Compound  Space group  System  Method  Result  experiment
CaAg6Ge2 (calcium silver germanide)  P4/mmm, No. 123  -  r2SCAN+rVV10  magnetic moment per atom 0.00 μB per atom  -
Tl2Se (thallium selenide)  P31m, No. 157  -  HSE06+D3  volume per atom 29.5 Å3/atom  -
intermetallic RuAl2  I4/mmm, No. 139  -  Meep, on r2SCAN  dense L/S contrast of the mask 94.7 %; mask-induced best-focus difference between two pitches 5.2 nm  -
Ag2MoCl6 (silver molybdenum chloride)  R-3, No. 148  (10-14) face  r2SCAN+rVV10  surface energy 0.26 J/m^2  -
Co2Si3 (cobalt silicide)  P-4c2, No. 116  -  r²SCAN  density 5.63 g/cm3; decomposition energy ΔEd (compound minus competing phases) 264 meV/atom; E_coh 4.86 eV atom⁻¹; density of states at the Fermi level 0.50 per eV per atom  -
InTi3Se6 (indium titanium selenide)  P-3m1, No. 164  -  r2SCAN+rVV10  magnetic moment per atom 0.00 μB per atom  -
AgMg3Se4 (silver magnesium selenide)  Pm-3m, No. 221  -  r2SCAN+rVV10  polarization-dependent reflectance difference (633 nm) 0 points; color coordinate difference a* − b* 21.5  -
AuIn3O6 (gold indium oxide)  P-1, No. 2  -  r2SCAN+rVV10  enthalpy of formation -1.47 eV atom⁻¹  -
O4 Te1 Zn1  P2/c, No. 13  element: Te  PBEsol, harmonic  lowest non-acoustic phonon frequency at Γ using the PBEsol functional (negative values denote imaginary modes) 109 cm⁻¹; GGA-PBEsol frequency of the top Gamma-point phonon excluding the LO shift 751 cm⁻¹; PBEsol-calculated frequency of the lowest-lying cell-doubling phonon (negative for an unstable mode) 76 cm⁻¹; most negative phonon frequency (PBEsol, 0 if no imaginary modes) 0 cm⁻¹; PBEsol highest phonon frequency ω_max 778 cm⁻¹; average phonon wavenumber in GGA-PBEsol 364 cm⁻¹  -
intermetallic Y2Pt3Cu  P63/mmc, No. 194  -  r²SCAN  compression modulus 156 GPa  -
intermetallic BaZnSn3  I4mm, No. 107  -  r²SCAN  r2SCAN logarithmically averaged phonon energy ħω_log 7.5 meV; defect-free London length λL with the r2SCAN functional 43 nm; ξ_clean (r²SCAN) 830 nm; Fermi-surface variation of the superconducting energy gap Δ calculated with r2SCAN 61 %; twice the first moment of the Eliashberg function α²F(ω) in r2SCAN 56 meV²  -
GdGa3(BO3)4  R32  -  r²SCAN  volume per atom 9.7 Å3/atom  -
intermetallic Ag4Zn3  I4/mmm, No. 139  (107) face  r²SCAN  work function 4.54 eV  -
H-LaBO3  P21/m  -  r²SCAN  enthalpy of formation -3.33 eV atom⁻¹  -
double perovskite La2MgGeO6  -  temperature: 300, mass of: Ge, mass: 24.3  Boltzmann equation in r2SCAN, with Ge's mass set to 24.3  orientation-averaged phonon thermal conductivity at 300 K from the Boltzmann transport equation using r²SCAN and a modified mass for one element 3.58 W/(m·K); lattice thermal conductivity along the most conductive direction at 300 K (BTE, r2SCAN, atomic mass of one element changed) 4.16 W/(m·K); r2SCAN BTE phonon thermal conductivity κph in the direction of poorest heat conduction at 300 K, with one element assigned a different mass 3.29 W/(m·K); κL,max/κL,min at 300 K (r²SCAN, BTE, mass of one element modified) 1.26; direction-averaged κL at 300 K without isotope scattering (r2SCAN phonon BTE, modified atomic mass for one element) 3.62 W/(m·K); mean relative phonon linewidth at 300 K (BTE, r2SCAN, one element's mass changed) 2.88 %  -
As1 Cd2 P3 Sn2  C2, No. 5  -  perturbation theory (r2SCAN)  ε_inf specified in the AMSET settings 11.4  -
rock-salt HfC  Fm-3m, No. 225  -  r²SCAN  enthalpy of formation -1.10 eV atom⁻¹  formation enthalpy = -52.3 kcal/mol (298 K)
intermetallic BaGaBi2  I4/mmm, No. 139  -  r2SCAN+rVV10  compression modulus 32 GPa  -
SrSnGeO5  C2/c  temperature: 300  HSE  HSE06 lattice thermal conductivity κ_lat in the c direction at 300 K from the phonon Boltzmann equation 3.60 W/(m·K)  -
3C-SiC  -  -  r²SCAN  enthalpy of formation -0.30 eV atom⁻¹  formation enthalpy = -73.1 kJ/mol, or -0.379 eV per atom (give or take 0.033, at 298 K)
halite (NaCl)  -  -  G0W0 with the Bethe-Salpeter equation (from r2SCAN)  calculated optical energy gap from BSE on top of G0W0 7.55 eV; lowest direct exciton energy (G0W0+BSE) 7.55 eV; calculated exciton binding energy included in the optical gap 0.98 eV  band gap = 8.8 eV (cubic)
Si2BP  Pna21  (120) surface  r²SCAN  surface energy 1.40 J/m^2  -
rock-salt GeTe  -  -  r²SCAN  enthalpy of formation 0.00 eV atom⁻¹  GeTe (R3m): formation enthalpy = -7.8 kcal/mol (298 K)
Sr4Cd2N (strontium cadmium nitride)  I41/amd, No. 141  -  r²SCAN  volume per atom 30.6 Å3/atom  -